Q: What does HISS give for strontium fluorotitanate [#166] (under biaxial strain of -0.75% in the (0001) plane)?
A: The calculated Eg (direct) is 7.688 eV.

Q: What does HSE give for MgO4Sn3 [#38]?
A: The calculated Eg (direct) is 2.964 eV and the hole conductivity effective mass (directional harmonic mean) is 0.732 m₀.

Task: estimate the SCAN0 result for BeGe2MgP4 [#82] (under biaxial strain of +2% in the (110) plane).
Answer: calculated Eg (direct) 2.651 eV

Q: What does HSE give for Fe2NaS4Tl [#5]?
A: The calculated Eg (direct) is 2.075 eV and the largest local magnetic moment (spin contribution) is 3.386 Bohr magnetons.

Task: estimate the HSE result for AlKO4Si [#82] (under biaxial strain of +1.2% in the (110) plane).
Answer: calculated Eg (direct) 6.364 eV

Task: estimate the MGGAC result for perovskite potassium tantalum oxide (ε_[001] = +2.4%, uniaxial).
Answer: calculated Eg (direct) 3.318 eV
Experiment gives unstrained KTaO3 (Pm-3m) a smallest direct gap of 4.35 eV (single crystal, spectroscopic ellipsometry).

Task: estimate the HISS+SOC result for Ga4As2PSb [I-4].
Answer: calculated Eg (direct) 1.468 eV

Q: What does HSE06+D3(BJ) give for GaIn3S2Se2 [#160] (at 4.5 GPa)?
A: The calculated Eg (direct) is 1.694 eV.

Q: What does evGW0@r2SCAN give for barium hexafluoronickelate(IV) [#148]?
A: The calculated Eg (direct) is 6.176 eV.

Q: What does DD-r2SCANH give for lanthanum orthotantalate [#13]?
A: The calculated Eg (direct) is 6.523 eV.

Task: estimate the HSEsol result for gallium(III) nitride [#136] (at 8 GPa).
Answer: calculated Eg (direct) 3.387 eV
Experimentally, GaN (wurtzite, P63mc) at ambient pressure has a band gap of 3.4 eV (at Γ).

Q: What does HISS give for AgCuGeHgSe4 [#82] (under biaxial strain of +1% in the (100) plane)?
A: The calculated Eg (direct) is 0.900 eV, the ΔE vs. the undeformed cell is 1.099 meV/atom and the mean biaxial stress (tension positive) is 0.672 GPa.